{"formula": "rhombohedral mercury nickel fluoride HgNiF6", "sg": "R-3m, no. 166", "xc": "r²SCAN", "cell volume per atom [Å³/atom]": 11.5}
{"formula": "rhombohedral lithium niobium tungsten oxide LiNbWO6", "sg": "R3, no. 146", "xc": "r2SCAN+rVV10", "cell volume per atom [Å³/atom]": 11.4, "observed": "LiNbWO6 (P-421m): volume 11.29 Å³/atom (diffraction)"}
{"formula": "tetragonal P2 Se1 Zn4", "sg": "P42/nmc, no. 137", "xc": "r²SCAN", "cell volume per atom [Å³/atom]": 19.4}
{"formula": "trigonal ZrTiNb4 intermetallic", "sg": "P-3m1, no. 164", "xc": "r²SCAN", "cell volume per atom [Å³/atom]": 18.6}